Calculated properties

formula & space group & case & theory & result & measured \\
\hline
VTaTi₂ZrN₅ & Imm2 & -4.5% uniaxial strain along [001], other dimensions held & DFT (LDA) & D(E) averaged from about 0.2 eV below to about 0.2 eV above EF 0.559 states/eV per atom; maximum spin magnetic moment on a single atom 0.000 μB & - \\
Cd₃Zn₂Mg₃Te₈ & Pm & - & DFT-r2SCAN & CBM effective mass 0.14 mₑ & - \\
Fe₃NiO₆ & R3 & - & DFT-r2SCAN & net magnetization 1.22 Bohr magnetons per atom & - \\
Ir₂ClBr₅ & Amm2 & - & DFT-PBE & calculated band gap Eg 1.15 eV & - \\
Si₄Ge₃C & P4̄3m & +1% uniaxial strain along [111] & DFT-PBE & volume 18.6 Å^3/atom & - \\
antifluorite Li2Te & Fm-3m & at 1.5 GPa & PET-OMat-S (machine-learned potential) & volume 21.8 Å^3/atom & Li2Te (Fm-3m) at ambient pressure: volume 22.93 Å³/atom (diffraction) \\
Fe₃Ni₂Rh & P3m1 & - & PET-OMat-S (machine-learned potential) & volume 12.0 Å^3/atom & - \\
Be₃HgCdSe₅ & Imm2 & +2.4% uniaxial strain along [100], other dimensions held & DFT-PBE & hole eff. mass (directional harmonic avg.) 0.283 mₑ; strain-induced change in total energy 3.856 meV atom⁻¹; tension-positive uniaxial stress 2.308 GPa & - \\